First-principles data

Li2Be2PAs (P-6m2, hexagonal); HSE06; theoretical band gap: 1.9 eV
corundum-type Ga2O3, -3.6% (10-10) biaxial strain, out-of-plane dimension fixed; r2SCAN+D3(BJ)-ATM; mean electronic relative permittivity: 3.838; long-wavelength refractive index (mean over directions): 1.959 [measured: Ga2O3 (R-3c): refractive index = 2.01 (film, 269 nm, at 633 nm, spectroscopic ellipsometry); unstrained Ga2O3 (α, corundum, R-3c): electronic permittivity = 3.69]